| formula | space group | system | functional | result | experimental value |
|---|---|---|---|---|---|
| Na2SnSe3 | Cc, No. 9 | - | DD-r2SCANH with spin-orbit coupling | computed bandgap energy 2.56 eV | - |
| SrHfS4 | P4_2/mmc, No. 131 | - | r2SCAN+rVV10 | D_calc 5.13 g/cc; E_compound − E_competing phases 185 meV/atom; cohesive energy of the solid 5.07 eV atom⁻¹ | - |
| cobalt orthotellurate | R3, No. 146 | - | r2SCAN+U | computed smallest direct gap 1.93 eV | - |
| CaCdS2 | P4/mmm, No. 123 | - | r2SCAN | total magnetic moment per atom 0.00 μB/atom | - |
| GaGe2Br7 | P-1, No. 2 | gap: HSE06, wavelength: 589, thickness: 500 | r2SCAN+D4 with independent particles and HSE06's gap | independent-particle electronic dielectric constant 4.30 | - |
| InVI3 | R3c, No. 161 | - | r2SCAN | D_calc 5.07 g/cc; E_compound − E_competing phases 111 meV/atom; cohesive energy of the solid 2.80 eV atom⁻¹ | - |
| TiGe2O6 | Pbcn, No. 60 | - | DD-r2SCANH with spin-orbit coupling | computed bandgap energy 4.82 eV | - |
| lithium metaborate | P2_1, No. 4 | - | HSE06 | computed bandgap energy 7.15 eV | LiBO2 (P21/c): optical gap = 7.56 eV (vacuum-UV transmission cutoff) |
| Bi2ThSbO4F5 | P2_1/m, No. 11 | - | r2SCAN | formation energy per atom -2.64 eV atom⁻¹ | - |
| AgBaTeF | P4/nmm, No. 129 | - | HSE06 | computed bandgap energy 2.52 eV | - |
| molysite (iron trichloride) | R-3, No. 148 | - | r2SCAN+U | formation energy per atom -1.05 eV atom⁻¹ | formation enthalpy = -96.4 kcal/mol (291 K) |
| (NH2S2Cl)2(S2Cl2)(Cl2)2 | C2 | - | r2SCAN+rVV10 | D_calc 1.93 g/cc; E_compound − E_competing phases 197 meV/atom; cohesive energy of the solid 2.59 eV atom⁻¹ | - |
| Ca6MgCd2 | Immm, No. 71 | - | r2SCAN | total magnetic moment per atom 0.00 μB/atom | - |
| Gd(NO3)(OH)2 | P2_1, No. 4 | - | r2SCAN+rVV10 | largest atomic magnetic moment 6.89 μB; magnetisation μ0M 0.00 T; energy of the lowest non-ferromagnetic order relative to the ferromagnetic state -1 meV per magnetic atom | - |
| Ag2BaTiSe4 | I222 | - | PBE | D_calc 5.35 g/cc; E_compound − E_competing phases 17 meV/atom; cohesive energy of the solid 3.81 eV atom⁻¹ | - |
| Na2SrSn | F-43m, No. 216 | - | r2SCAN | formation energy per atom -0.39 eV atom⁻¹ | - |